* rhombohedral Ca₂NF (calcium nitride fluoride) (R3̄m): r2SCAN meta-GGA cell volume per atom 15.3 Å3/atom
* hexagonal BiAuBa (P6₃/mmc): r²SCAN+rVV10 cell volume per atom 32.2 Å3/atom [lab value: volume 31.84 Å³/atom (diffraction)]
* monoclinic MnCoLi₂O₄ (P2/c): r²SCAN+U cell volume per atom 8.8 Å3/atom
* LiZrRuH6 (F-43m): r2SCAN meta-GGA cell volume per atom 7.9 Å3/atom
* rhombohedral Mg₃Li₂GeSi (R3m): HSE06 hybrid DFT cell volume per atom 18.4 Å3/atom
* KAl(CO3)(OH)2 (Cmcm): r²SCAN+rVV10 cell volume per atom 10.3 Å3/atom
* orthorhombic Pd₃BiO₆ (Cmmm): r²SCAN+rVV10 cell volume per atom 12.3 Å3/atom
* PbHfF6 (R-3m): HSE06 hybrid DFT cell volume per atom 14.8 Å3/atom
* monoclinic ordered TiSe₀.₅S₁.₅ (Cm): r²SCAN+rVV10 cell volume per atom 20.0 Å3/atom
* tetragonal PdCs₂F₄ (P4/mmm): r²SCAN+rVV10 cell volume per atom 23.7 Å3/atom
* Co2Ge3O8 (R-3m): r²SCAN+U cell volume per atom 10.7 Å3/atom
* rhombohedral PdZnF₆ (R3̄): r²SCAN+rVV10 cell volume per atom 11.7 Å3/atom [lab value: volume 12.10 Å³/atom (diffraction)]